Q: What does rev-vdW-DF2 give for ordered MoS0.25Te1.75 [P3m1] (under +0.75% shear between [1-100] and [11-20])?
A: The avg. NN distance r_NN is 2.679 Å, the shortest Te–neighbor distance in the first coordination shell is 2.718 Å and the maximum first-shell Te–neighbour separation r_max is 2.742 Å.

Task: estimate the DFT-PBE result for dimanganese arsenide [P4/nmm] (↑↓↑↓ spin stacking of (110) planes).
Answer: magnetization M 0.43 Bohr magnetons per atom

Task: estimate the MACE-MPA-0 (machine-learned potential) result for Ni3In [Pm-3m].
Answer: softest optical mode frequency at q = 0 (negative if unstable) 119.7 1/cm

Task: estimate the DFT-PBEsol result for ordered Na0.5Li0.5FeAs [P4mm].
Answer: ΔH_f -0.38 eV atom⁻¹

Q: What does DFT (LDA) give for a sheet of Ga2TeSe?
A: The calculated bandgap is 1.36 eV.

Task: estimate the HSE06@PBE result for Se3Cl2 [P21/c] (uniaxial strain ε = +1.2% along [100]).
Answer: calculated minimum direct band gap 2.399 eV

Task: estimate the DFT (LDA) result for PdIn [Pm-3m].
Answer: C44 61.03 GPa, Poisson's ratio (Voigt–Reuss–Hill average) 0.394, longitudinal sound velocity v_l (polycrystalline) 4.269 km/s, v_t (polycrystal) 1.788 km/s and θ_D from elastic constants 236.4 K

Q: What does DFT-PBEsol give for InAlO3 [R3] (remark: doubtful)?
A: The hole effective mass m_h* harmonically averaged over directions is 2.696 m_0.

Task: estimate the DFT-PBEsol result for In2CS [P3m1] (-1% equibiaxial strain in (0001)).
Answer: lattice constant a 3.752 Å, c 6.653 Å, mass per unit volume 5.603 g/cc, avg. NN distance r_NN 2.261 Å, shortest S–neighbor distance in the first coordination shell 2.538 Å and maximum first-shell S–neighbour separation r_max 2.748 Å

Q: What does DFT-PBEsol give for CoPdSi2 [P21] (uniaxial strain ε = +1.2% along [100])?
A: The average volume per atom is 12.3 A^3/atom.

Task: estimate the PET-MAD-S 1.6 (machine-learned potential) result for Y3Sc4GaN8 [Pmmm] (+1% uniaxial strain along [100]).
Answer: average volume per atom 12.5 A^3/atom

Task: estimate the DFT (r2SCAN) result for rutile germanium oxide [P42/mnm] (+1% equibiaxial strain in (001)).
Answer: average volume per atom 9.4 A^3/atom
In the lab, unstrained GeO2 (P42/mnm) shows a volume of 9.20 Å³/atom (diffraction).

Task: estimate the DFT-PBE result for Ti2Nb3ZrN6 [P3m1].
Answer: D(E) averaged from about 0.4 eV below to about 0.4 eV above E_F 0.412 states/eV per atom

Task: estimate the DFT (LDA) result for ordered Sn0.5Ge0.5S0.5Se0.5 [R3m] (remark: without LO-TO splitting).
Answer: highest phonon wavenumber at q = 0 (without LO–TO splitting) 213 1/cm

Q: What does PET-OMat-S (machine-learned potential) give for akimotoite (MgSiO3) [R-3]?
A: The average volume per atom is 9.1 A^3/atom.
When it is measured, the volume is 8.75 Å³/atom (diffraction).

Q: What does DFT-PBE give for Ga5AlP3As3 [Pmm2] (uniaxial strain ε = -1% along [001])?
A: The hole effective mass m_h* harmonically averaged over directions is 0.177 m_0.